First-principles data

## cubic Y4C3 in I-43d, at 1.5 GPa
PET-OMat-S (machine-learned potential) results
atomic volume: 17.3 Å3/atom

## rutile VO2 in P42/mnm, +0.75% uniaxial strain along [110]
DFT (r2SCAN) results
atomic volume: 9.8 Å3/atom
experimental value: unstrained VO2 (P42/mnm): volume = 9.77 Å³/atom (diffraction)

## TiCu3 in Fm-3m
PET-OMAD-S (machine-learned potential) results
lowest zone-centre optic mode frequency (negative when imaginary): 152.0 1/cm

## Ag2PdO2 in Immm, -1% biaxial strain in the (010) plane
DFT (LDA) results
remark: without LO-TO splitting
ω_max(Γ): 509 1/cm

## brannerite-type zinc metavanadate
DFT (PBEsol) results
remark: doubtful
electron effective mass m*: 1.56 m₀

## monoclinic TiMo3Ge8 in Pm
PET-MAD-S 1.6 (machine-learned potential) results
atomic volume: 15.8 Å3/atom

## tetragonal Fe4CoIn5 in P4/mmm
DFT (PBEsol) results
remark: doubtful
ΔEf: 0.25 eV/atom

## YRu2Cd3 in P6/mmm, at 5 GPa
hybrid DFT (HSE06) results
atomic volume: 19.1 Å3/atom

## tetragonal FeMoS4Cl in P4/nmm
rVV10 results
remark: without LO-TO splitting
ω_max(Γ): 428 1/cm

## tetragonal ordered Sn0.75Ge0.25 in I-42d, on the lattice of InSn3
rVV10 results
electronic density of states near the Fermi level (within about 0.2 eV): 0.538 states/eV per atom

## cubic Mn2CoAl in F-43m, -1.5% biaxial strain in the (110) plane
N12 results
remark: doubtful
calculated Eg: 0.00 eV

## monoclinic PtS2O8 in C2/m
r²SCAN+rVV10 results
a: 9.575 Å
lattice parameter c: 4.553 Å
crystal density: 4.628 g/cm³
nearest-neighbor distance averaged over all atoms: 1.525 Å
conventional unit-cell parameter β: 101.1 degrees

## NaCl3 in R-3m, +0.5% uniaxial strain along [1-100]
DFT (PBEsol) results
remark: doubtful
orientationally averaged effective hole mass (harmonic average): 2.342 m₀

## EuAu in Cmcm, -0.8% biaxial strain in the (001) plane
DFT (PBEsol) results
electronic density of states near the Fermi level (within about 0.2 eV): 2.393 states/eV per atom
average band velocity magnitude at EF: 1.393 10⁵ m/s
spin polarisation in the vicinity of the Fermi level: 75.75 %
max. atomic spin moment ms: 6.576 μ_B
strain energy per atom: 0.988 meV per atom
mean in-plane stress (negative in compression): -0.522 GPa

## tetragonal K3NaCl8F4 in I4/mmm
DFT (PBEsol) results
electron effective mass m*: 0.50 m₀

## HgWO4 in Cmcm
TASK results
remark: doubtful
orientationally averaged effective hole mass (harmonic average): 1.644 m₀

## Cu2CdGeS2Te2 in C2
PET-OMat-S (machine-learned potential) results
atomic volume: 24.7 Å3/atom

## orthorhombic Hf2Pt3Cu3 in Pmmm, at 4.5 GPa
DFT (PBEsol) results
calculated Eg: 0.00 eV

## rhombohedral HfTi3C2N2 in R-3m
PET-OMat-S (machine-learned potential) results
Hill shear modulus: 169.6 GPa
modulus of elasticity (Hill average): 415.1 GPa
stiffness matrix element C11: 479.6 GPa
stiffness matrix element C12: 139.8 GPa
stiffness matrix element C13: 139.6 GPa
stiffness matrix element C33: 459.2 GPa

## hexagonal ordered W0.25Mo0.75Se2 in P-6m2, -2% biaxial strain in the (0001) plane
GW (G₀W₀@r²SCAN) results
calculated Eg: 1.39 eV

## tetragonal Sc2MnNi in P4/mmm
BEEF-vdW results
electronic density of states near the Fermi level (within about 0.2 eV): 0.963 states/eV per atom
average band velocity magnitude at EF: 3.066 10⁵ m/s
spin polarisation in the vicinity of the Fermi level: -37.12 %
max. atomic spin moment ms: 2.597 μ_B

## hexagonal Sn4C2AsSe in P-6m2
MACE-MPA-0 (machine-learned potential) results
lowest zone-centre optic mode frequency (negative when imaginary): 42.71 1/cm

## tetragonal YUO4 in P4/mmm, +2.4% biaxial strain in the (001) plane, other dimensions held
MGGAC results
max. atomic spin moment ms: 1.170 μ_B

## orthorhombic Zr2TiV6Mn3 in Immm, -1% uniaxial strain along [001]
HSEsol results
electronic density of states near the Fermi level (within about 0.4 eV): 0.735 states/eV per atom